DFT results

Pt5Ge in Cmmm; r²SCAN; E$_{f}$ -0.12 eV per atom
MnSeO3 in Pnma; r2SCAN+rVV10; E$_{f}$ -1.39 eV per atom [lab value: MnSeO3 (amorphous): formation enthalpy = -165.9 kcal/mol (298 K, solution calorimetry)]
Mg$_{2}$Pd$_{2}$Si in Immm; r²SCAN; E$_{f}$ -0.59 eV per atom
CoZn$_{4}$ in I4/m; r2SCAN+rVV10; E$_{f}$ -0.03 eV per atom
Ca7CuPd8Te8O48 in P-1; r2SCANh; E$_{f}$ -1.40 eV per atom
Sr$_{3}$GaN$_{3}$ in P6$_{3}$/m; r²SCAN; E$_{f}$ -0.81 eV per atom
double perovskite Ca$_{2}$MnReO$_{6}$ in P2$_{1}$/c; r²SCAN; E$_{f}$ -2.51 eV per atom
YCuSi in P6$_{3}$/mmc; GGA-PBEsol; E$_{f}$ -0.73 eV per atom
SrLaAgS$_{3}$ in Pnma; r²SCAN; E$_{f}$ -1.90 eV per atom
ZnC$_{6}$O$_{8}$N$_{2}$·2H$_{2}$O in C2/c; r2SCAN+rVV10; E$_{f}$ -0.66 eV per atom
Sr$_{3}$Cu$_{4}$Ag$_{4}$ in Immm; r²SCAN; E$_{f}$ -0.09 eV per atom
GdGa$_{2}$ in P6/mmm; r²SCAN; E$_{f}$ -0.74 eV per atom [lab value: formation enthalpy = -218.4 kJ/mol (high-temperature direct synthesis calorimetry)]
Zr$_{3}$PtC in Cmcm; r2SCAN+rVV10; E$_{f}$ -0.95 eV per atom
Ta$_{16}$W$_{11}$Os$_{5}$ in Im$\bar{3}$m; r²SCAN; E$_{f}$ -0.28 eV per atom
Lu$_{7}$Bi$_{8}$MnO$_{32}$ in C2; B3LYP; E$_{f}$ -1.95 eV per atom
Mn$_{16}$O$_{31}$F in Fmm2; r2SCAN+U; E$_{f}$ -1.86 eV per atom